First-principles data

Task: estimate the DFT (r2SCAN) result for the (110) face of Al4GaFe5 in P4/mmm (d_slab = 8.1 Å).
Answer: density of electronic states g(E) within roughly 0.2 eV on either side of the Fermi level 0.612 states/eV per atom, spin polarization near EF -36.53 % and maximum site-projected spin moment 2.642 μ_B

Task: estimate the DFT (r2SCAN) result for Nb4B2SnAs in P-6m2.
Answer: unit-cell parameter a 3.348 Å, length of lattice vector c 12.93 Å, volumetric mass density 7.766 g/cm³, mean NN distance 2.407 Å and shortest interatomic contact 2.266 Å

Task: estimate the MACE-MPA-0+D3(BJ) (machine-learned potential) result for Pd substituting for Ag in chalcopyrite AgAlSe2 in I-42d (1 in 10).
Answer: substitution energy E_sub 0.59 eV

Task: estimate the r²SCAN+D4+SOC result for a freestanding sheet of MgBrAt in C2/m (layer count 1).
Answer: cleavage energy 0.15 J/m²

Q: What does HSEsol give for a neutral germanium-on-gallium antisite defect (Ge_Ga) (site 1 of 3) in Ga4ZnSr2Ge3 in P-4m2 (40-atom supercell)?
A: The density of electronic states g(E) within roughly 0.4 eV on either side of the Fermi level is 0.234 states/eV per atom.

Task: estimate the hybrid DFT (HSE06) result for the (11-20) face of LuCsTe2 in P6_3/mmc (d_slab = 6.6 Å).
Answer: ionization potential 4.25 eV

Task: estimate the DFT (r2SCAN) result for Sc substituting for Ti in Ti2MoCo in Fm-3m (1 in 16).
Answer: unit-cell parameter a 6.113 Å, average distance from the dopant site to its 8 nearest neighbors 2.697 Å and per-atom volume change ΔV/V0 0.933 %

Task: estimate the r²SCAN+rVV10 result for a tin substitutional on indium (Sn_In) (site 1 of 5) in AlIn5As2Sb4 in Pm (1 in every 10 substituted) (remark: doubtful).
Answer: substitution energy E_sub 0.93 eV

Task: estimate the r²SCAN50 result for nickel orthosilicate spinel.
Answer: computed largest energy gap near the Fermi level 9.184 eV, computed energy of the lowest unoccupied state relative to the highest occupied state 9.184 eV and maximum site-projected spin moment 1.806 μ_B
As measured, Ni2SiO4 (Pnma) has an ordered moment of 2.03 μB (for Ni, 2 K, neutron powder diffraction).

Task: estimate the DFT (r2SCAN) result for an iron substitutional on cobalt (Fe_Co) in Co2MnScC in P2/m (1 in every 12 substituted) (remark: doubtful).
Answer: substitution energy E_sub 0.32 eV

Q: What does DFT (PBEsol) give for Ti4CSb2 in I4/mmm?
A: The heat of formation is -0.65 eV/atom.

Task: estimate the DFT (PBEsol) result for a vanadium substitutional on manganese in CoFe2Mn2 in I4/mmm (1 in every 10 substituted) (remark: doubtful).
Answer: substitution energy E_sub -0.52 eV

Q: What does vdW-DF2 give for a neutral gallium-on-phosphorus antisite defect (Ga_P) (site 1 of 3) in Ga2In3P5 in Imm2 (relative to the pure elements, supercell of 30 atoms) (remark: doubtful: it includes the strain energy of another functional's geometry)?
A: The formation energy E_f is 2.23 eV.

Task: estimate the MACE-MPA-0 (machine-learned potential) result for the (110) face of Al3Pd7 in C2/m (d_slab = 15.4 Å).
Answer: surface energy per unit area 1.62 J/m²

Q: What does DFT (r2SCAN) give for a tin substitutional on germanium (Sn_Ge) in Ga3IrMg3Ge2 in P31m (1 in every 6 substituted)?
A: The density of electronic states g(E) within roughly 0.4 eV on either side of the Fermi level is 0.319 states/eV per atom.

Q: What does PET-OMat-S (machine-learned potential) give for a neutral B-on-C antisite in NpB2C in R-3m (24-atom cell, from the pure elements)?
A: The formation energy E_f is 0.93 eV.

Task: estimate the hybrid DFT (HSE06) result for the (010) face of Zn3CdTe4 in Cm (d_slab = 8.7 Å).
Answer: ionization potential 5.76 eV

Task: estimate the HSE12 result for ZnNiHf2N in P4/nmm.
Answer: computed energy gap 0.00 eV

Q: What does PBEsol+DMFT give for Ta2MnFe in P4/mmm?
A: The largest paramagnetic-state d-shell local moment at long times is 0.723 μ_B, the maximum instantaneous local moment of a d shell is 1.812 μ_B and the mass enhancement factor is 1.758.

Task: estimate the DFT-LDA result for PbMgF6 in R-3.
Answer: computed energy gap 3.24 eV

Q: What does hybrid DFT (HSE06) give for the (110) face of CoRuZrSc in P4mm (d_slab = 4.5 Å)?
A: The density of electronic states g(E) within roughly 0.2 eV on either side of the Fermi level is 0.331 states/eV per atom and the spin polarization near EF is -8.14 %.

Q: What does DFT (PBEsol) give for Co3Al4 in R3m?
A: The unit-cell parameter a is 2.702 Å, the length of lattice vector c is 42.66 Å, the volumetric mass density is 5.259 g/cm³, the mean NN distance is 2.470 Å and the shortest interatomic contact is 2.407 Å.

Q: What does DFT (r2SCAN) give for Tl3In2I5 in C2/m (remark: doubtful)?
A: The hole eff. mass (directional harmonic avg.) is 0.405 m_0.

Task: estimate the MS0 result for the (100) face of VTaSi in P4/nmm (d_slab = 12.3 Å) (remark: doubtful: it includes the strain energy of another functional's geometry).
Answer: surface energy per unit area 2.93 J/m²

Task: estimate the mBEEF result for the (100) surface of SrAuGa2Sn in Imm2 (8.7 Å film).
Answer: computed energy gap 0.00 eV

Q: What does SevenNet-l3i5 (machine-learned potential) give for Ir substituting for W in WB in C2/c (1 in 14)?
A: The substitution energy E_sub is 0.92 eV.

Task: estimate the DFT (r2SCAN) result for a neutral zinc-on-cadmium antisite defect (Zn_Cd) in Zn3CdSe4 in R3m (32-atom supercell).
Answer: computed largest energy gap near the Fermi level 1.450 eV and computed energy of the lowest unoccupied state relative to the highest occupied state 1.450 eV
Experimentally, Zn3CdSe4 (alloy, F-43m) has a band gap of 2.46 eV (film, 15 K, photoluminescence).

Task: estimate the DFT (PBEsol) result for a neutral gallium-on-phosphorus antisite defect (Ga_P) (site 1 of 6) in Ga7P6As in R3m (relative to the pure elements, supercell of 42 atoms).
Answer: formation energy E_f 2.49 eV

Q: What does PET-OMat-S (machine-learned potential) give for Fe substituting for Ge in Cu2Sb-type MnAlGe in P4/nmm (1 in 8)?
A: The substitution energy E_sub is 0.81 eV.

Q: What does DFT (PBEsol) give for a nickel substitutional on zinc (Ni_Zn) in GaZnSr in P6_3/mmc (1 in every 8 substituted)?
A: The average distance from the dopant site to its 3 nearest neighbors is 2.432 Å and the per-atom volume change ΔV/V0 is -0.211 %.

Q: What does DFT (PBEsol) give for Ni3K2S4 in Fddd?
A: The computed energy gap is 0.70 eV.

Task: estimate the MACE-MPA-0 (machine-learned potential) result for a cobalt substitutional on iron (Co_Fe) in FeLaCN in P4/nmm (1 in every 8 substituted).
Answer: substitution energy E_sub -0.23 eV